tetracobalt nitride (Co4N) (space group Pm-3m) by revTPSS → magnetic moment per atom 1.28 μB/atom
NiZn2Ag3Na3O6 (space group P31m) by revTPSS → magnetic moment per atom 0.19 μB/atom
tetragonal perovskite potassium manganese trifluoride (space group I4/mcm), ε_[001] = +3%, uniaxial by DFT (PBEsol) (remark: not the ground state) → magnetic moment per atom 1.00 μB/atom
BiSnCoSb (space group Pm) by mBEEF → magnetic moment per atom 0.46 μB/atom
V3S2Te4 (space group P3m1), spins alternating (11-20) planes by v2-sregTM → magnetic moment per atom 0.00 μB/atom
GaMnVC (space group P-6m2) by DFT (r2SCAN) → magnetic moment per atom 0.73 μB/atom
MoV2Se6 (space group P-6m2), ε_[11-20] = -1%, uniaxial by r²SCAN+rVV10 → magnetic moment per atom 0.22 μB/atom
RbCuCoTe2 (space group I-4m2) by DFT (r2SCAN) → magnetic moment per atom 0.56 μB/atom
Ni3Pt (space group I4/mmm) by PBEsol+SOC → magnetic moment per atom 0.57 μB/atom [experiment: Ni0.75Pt0.25 (alloy): saturation moment per atom = 0.44 μB]
AgNiB2F8 (space group P-3m1) by optB88-vdW → magnetic moment per atom 0.10 μB/atom
Lu2MnIr4As3 (space group P-4m2), on the lattice of La2MnIr4As3 by MGGAC → magnetic moment per atom 0.34 μB/atom
CrCs2ClBr5 (space group I4mm), ↑↓↑↓ spin stacking of (101) planes by hybrid DFT (HSE06) → magnetic moment per atom 0.00 μB/atom
VSeTe (space group P3m1) by hybrid DFT (HSE06) → magnetic moment per atom 0.51 μB/atom
MnNi6Cu (space group P4/mmm) by r²SCAN+rVV10 → magnetic moment per atom 0.92 μB/atom
manganese trifluoride (MnF3) (space group Pm-3m), ↑↓↑↓ spin stacking of (110) planes by DFT (PBEsol) → magnetic moment per atom 0.00 μB/atom
CoPt2Mo (space group Cmcm) by AM05 → magnetic moment per atom 0.13 μB/atom
PdIr3Ce2Si4 (space group P-4m2), P = 5 GPa by DFT (r2SCAN) → magnetic moment per atom 0.14 μB/atom
MgMn2O4 (space group Fd-3m), on the lattice of MgNi2O4 by OFR2 → magnetic moment per atom 1.09 μB/atom [experiment: unstrained MgMn2O4 (phase not stated): saturation moment per atom = 0.029 μB (4.2 K, approximate)]
Co5Pd3 (space group R3m), at 2.5 GPa by r²SCAN+rVV10 → magnetic moment per atom 1.34 μB/atom
Pt6Ru2Cr (space group C2/m) by DFT (r2SCAN) (remark: not the ground state; doubtful) → magnetic moment per atom 0.05 μB/atom
Ca2CoPt3 (space group R-3m) by DFT (PBEsol) (remark: not the ground state) → magnetic moment per atom 0.27 μB/atom
ZnMn (space group P4/mmm) by WC → magnetic moment per atom 1.56 μB/atom
InTi2BaO6 (space group Cm), constrained to the BaTi2AlO6 lattice by DFT (r2SCAN) → magnetic moment per atom 0.10 μB/atom
hematophanite (Fe3Pb4O8Cl) by DFT (r2SCAN) → magnetic moment per atom 0.92 μB/atom
PuS (space group Pm-3m) by vdW-DF2 → magnetic moment per atom 2.99 μB/atom
Au2V (space group Cmcm), uniaxial strain ∥ [100]: -4.5%, transverse dimensions constant by DFT (PBEsol) → magnetic moment per atom 0.00 μB/atom
Cu2Ag2Co3 (space group I4mm) by DFT (PBEsol) → magnetic moment per atom 0.68 μB/atom
CoNb2 (space group P-3m1), (0001) biaxial strain, ε = -1% by DFT (r2SCAN) → magnetic moment per atom 0.43 μB/atom
Pb4CuMnSc2 (space group Amm2) by GAM → magnetic moment per atom 0.43 μB/atom
ilmenite nickel(II) titanate (space group R-3), P = 12 GPa by hybrid DFT (HSE06) → magnetic moment per atom 0.40 μB/atom [experiment: NiTiO3 (R-3) at ambient pressure: saturation moment per atom = 0.446 μB (in a saturating field, 1.5 K, pulsed-field magnetisation)]
Fe3GeO4 (space group I-42m), constrained to the Cu3GeO4 lattice by r²SCAN+rVV10 → magnetic moment per atom 1.30 μB/atom
ZnIr4Co (space group P4/mmm) by DFT (PBEsol) → magnetic moment per atom 0.21 μB/atom